DFT results

compound & symmetry & system & functional & remark & result & lab value \\
\hline
ordered Na₀.₅Li₀.₅SrCl₃ & R3 & - & DD-r2SCANH & - & calculated lowest direct band-gap energy E_dir 8.805 eV & - \\
TaPd2Pt & P4/mmm & - & HSE06 hybrid DFT & without LO-TO splitting & highest-frequency Γ mode without LO–TO splitting 205 cm⁻¹ & - \\
Ni₅SbTe₂ & I4/mmm & - & rVV10 & - & formation energy -0.13 eV per atom & - \\
ordered Sn₀.₁₂₅Si₀.₈₇₅ & Amm2 & +1.5% uniaxial strain parallel to [001] & DFT (PBEsol) & - & strain energy Es 1.555 meV/atom; uniaxial stress (tension positive) 1.517 GPa & - \\
Hf₂V₃Co & R-3m & - & revTPSS & - & near-Fermi-level density of states (DOS, window half-width ≈ 0.2 eV) 0.786 states/eV per atom & - \\
ordered Cs₀.₅Rb₀.₅ZnI₃ & Cm & - & HSE06 hybrid DFT & - & average nearest-neighbor distance around Cs (CN = 11) 4.354 Å; average nearest-neighbor distance around Rb (CN = 11) 4.305 Å & - \\
MgHfCu₂ & P4/mmm & - & r2SCAN meta-GGA & - & formation energy -0.09 eV per atom & - \\
Ti2Te & P63/mmc & - & optB88-vdW & without LO-TO splitting & highest-frequency Γ mode without LO–TO splitting 318 cm⁻¹ & - \\
CsAgI2 & P4/nmm & on the lattice of CsAgBr2 & r2SCAN meta-GGA & - & lowest q = 0 optical phonon frequency ν_opt (minus sign if imaginary) 23.81 cm⁻¹; mean high-frequency relative permittivity 4.216; polarization-averaged long-wavelength refractive index 2.053; optical anisotropy Δn (ne − no) -0.022 & - \\
BeZnCd₂S₂Se₂ & Pm & - & WC & - & harmonic average of the effective mass of holes over crystal directions 0.336 mₑ & - \\
Mo₃Si₂ & P4/mbm & - & rMS-RPBEl & - & volume 14.3 Å³/atom & - \\
ZnSn4SeTe4 & I4mm & - & HISS & - & calculated band gap 0.00 eV & - \\
Be3HgTe4 & P-43m & -1.5% biaxial strain in the (110) plane & r2SCAN meta-GGA & - & volume 25.1 Å³/atom & - \\
WNbSi₄ & P4/nmm & - & HSE03 & - & calculated band gap 0.00 eV & - \\
smithsonite (ZnCO₃) & - & (11-20) plane strained biaxially by -2% & TASK & - & calculated lowest direct band-gap energy E_dir 6.221 eV & - \\
SrNiIn3 & Fmm2 & - & r2SCAN+rVV10 & - & calculated band gap 0.00 eV & - \\
TiAuIn₂ & P4/mmm & - & HISS & - & near-Fermi-level density of states (DOS, window half-width ≈ 0.4 eV) 0.440 states/eV per atom & - \\
LaCo₂B₂ & I4/mmm & under 6 GPa & DFT-LDA & - & near-Fermi-level density of states (DOS, window half-width ≈ 0.2 eV) 0.409 states/eV per atom & - \\
Nb₂ZnC & P6₃/mmc & (10-10) plane strained biaxially by +1% & HSE06 hybrid DFT & - & lowest q = 0 optical phonon frequency ν_opt (minus sign if imaginary) 67.23 cm⁻¹ & - \\
Ba₂AlAu & P3m1 & - & MACE-MPA-0 (machine-learned potential) & - & formation energy -0.33 eV per atom & - \\
CsK₂Br₃ & P-3m1 & - & HSE06 hybrid DFT & - & cell parameter a 4.863 Å; lattice parameter c 12.01 Å; calculated density 3.045 g/cm3; mean nearest-neighbor separation 3.411 Å & - \\
MoV₂C₂ & R-3m & - & OFR2 & - & formation energy -0.37 eV per atom & - \\
ordered W₀.₅Mo₀.₅Se₂ & Cm & under 4 GPa & HISS & - & calculated lowest direct band-gap energy E_dir 1.831 eV & W0.5Mo0.5Se2 (alloy, P63/mmc) at ambient pressure: smallest direct gap 1.56 eV (optical absorption at room temperature) \\
LaIrH₆ & R-3m & (11-20) plane strained biaxially by +1.2% & r2SCAN+D3(BJ) & - & static dielectric constant 26.5 & - \\